Calculated properties

With r2SCAN, we obtain for Pt3Tl2SeS (R3m) (remark: doubtful: it relaxed to a cell whose proportions differ from the given one's by over 8%; without LO-TO splitting) a highest-frequency Γ mode without LO–TO splitting of 335 cm-1.

Calculations on CsAcTe2 (P63/mmc) with r2SCAN yield an average electron effective mass of 0.51 m0.

With PBEsol+DMFT, we obtain for HfZr2CoNi2Al3 (Amm2) a calculated E_g of 0.00 eV.

Calculations on MnFePtNi5 (P4/mmm) with EV93 yield a calculated E_g of 0.00 eV.

With PBEsol, we obtain for antifluorite potassium hexabromoosmate(IV) (-1% axial strain in the [111] direction) an average volume per atom of 29.3 Å³/atom. As measured, unstrained K2OsBr6 (Fm-3m) has a volume of 30.35 Å³/atom (diffraction).

With rev-vdW-DF2, we obtain for ZrTiSi (P-62m) an average volume per atom of 17.5 Å³/atom.

With G0W0+BSE, we obtain for SnH2Br2 (C2/c) a BSE refractive index at 589 nm of 1.986.

Calculations on LiMgNiPb (F-43m) with MACE-MPA-0 (machine-learned potential) yield a Hill shear modulus of 35.32 GPa, a Young's modulus (Voigt–Reuss–Hill average) of 88.57 GPa, a second-order elastic constant C11 of 90.78 GPa, a second-order elastic constant C12 of 44.58 GPa, a second-order elastic constant C44 of 46.94 GPa and an isotropic Poisson ratio (VRH) of 0.254.

With BLYP+D3, we obtain for NaLiZnS2 (P3m1) (under biaxial strain of +1.5% in the (0001) plane, other dimensions fixed) a direction-averaged hole mass m_h (harmonic mean) of 0.757 m0, an energy relative to the unstrained structure of 3.229 meV/atom and an avg. in-plane stress (+ = tension) of 1.698 GPa.

Calculations on La5AgS8 (I-4) (under biaxial strain of +1.6% in the (100) plane, other dimensions fixed) with PBEsol yield an average electron effective mass of 0.74 m0.

Calculations on Sn4Hg2S3Te3 (Pm) (2 GPa) with r2SCAN yield a calculated minimum direct energy gap of 0.727 eV.

Calculations on MnNi3 (P6_3/mmc) with PET-OMat-S (machine-learned potential) yield a Hill shear modulus of 82.42 GPa, a Young's modulus (Voigt–Reuss–Hill average) of 212.2 GPa, a second-order elastic constant C11 of 287.8 GPa, a second-order elastic constant C12 of 119.9 GPa, a second-order elastic constant C13 of 89.52 GPa and a second-order elastic constant C33 of 325.7 GPa.

With MGGAC, we obtain for Ag2HgGeS2Se2 (Fmm2) an average electron effective mass of 0.13 m0.

Calculations on ReNi5Al (P4/mmm) with PBEsol yield a crystal density of 9.780 g/cm³, a ⟨d_NN⟩ of 2.463 angstrom, a lattice constant a of 3.518 angstrom, a unit-cell parameter c of 6.951 angstrom and a ⟨d⟩ from the Re site to its 12 NNs of 2.491 angstrom.

With r2SCAN+rVV10, we obtain for C10H24N2NiO6 (C2) (at 4 GPa) a lowest Γ-point phonon frequency excluding acoustic modes (imaginary reported as negative) of -52.02 cm-1.

With LDA, we obtain for Mo7Ru (Im-3m) an electronic density of states near the Fermi level (within about 0.2 eV) of 1.013 states/eV per atom.

With PET-OMat-S (machine-learned potential), we obtain for HfZr2PdNi3Sb4 (Pm) (-0.8% equibiaxial strain in (001)) an average volume per atom of 19.4 Å³/atom.

Calculations on TiNbPt10 (C2/m) with SevenNet-l3i5 (machine-learned potential) yield an average volume per atom of 15.7 Å³/atom.

Calculations on Zr3CuN (Cmcm) with PBEsol (remark: without LO-TO splitting) yield a highest-frequency Γ mode without LO–TO splitting of 538 cm-1.

Calculations on LaPtInO6 (P312) with r2SCAN yield an E_f of -1.68 eV/atom.

Calculations on Ba3ZrTi2O9 (Amm2) with PBEsol yield a distance from titanium to the furthest atom in its first coordination sphere of 2.032 angstrom.

Calculations on C26H18Se2 (P-1) (4 GPa) with MGGAC (remark: doubtful) yield an average electron effective mass of 4.93 m0.

Calculations on CdHgZn2Te4 (Pm) (+1.2% biaxial strain in the (001) plane) with PBEsol (remark: doubtful: the gap is so narrow that the bands may be inverted) yield an average electron effective mass of 0.03 m0.

With optB88-vdW, we obtain for Sr2S3 (P-1) an E_f of -1.87 eV/atom.

Calculations on KLiSn4I10 (I422) with PBEsol (remark: doubtful) yield an average electron effective mass of 0.31 m0.

With r2SCAN, we obtain for TiGe2 (I4/mmm) (on the lattice of WGe2) a ⟨d_NN⟩ of 2.686 angstrom and a ⟨d⟩ from the Ti site to its 10 NNs of 2.714 angstrom.

With HSE06, we obtain for HgZn3STe3 (R3m) a calculated E_g of 0.57 eV.

With r2SCAN, we obtain for Y4Ag4Se3STe4 (Pm) an average electron effective mass of 0.60 m0.

With PBEsol, we obtain for PrAgO3 (R-3c) (remark: doubtful: the run may have ended in a false, metastable or unconverged electronic or spin state) a maximum local spin moment of 0.000 Bohr magnetons.

With rev-vdW-DF2, we obtain for CdI2-type silicon disulfide an average electron effective mass of 0.37 m0.

With WC, we obtain for delta′-dititanium nitride (I4_1/amd) (-1.2% axial strain in the [001] direction) an electronic density of states near the Fermi level (within about 0.2 eV) of 0.447 states/eV per atom, an energy relative to the unstrained structure of 1.604 meV/atom and a uniaxial tensile stress (negative in compression) of -3.423 GPa.

With vdW-DF-C09, we obtain for Mg2Si (Pnma) (+1.6% uniaxial strain along [001], other dimensions held) an electronic density of states near the Fermi level (within about 0.4 eV) of 0.231 states/eV per atom.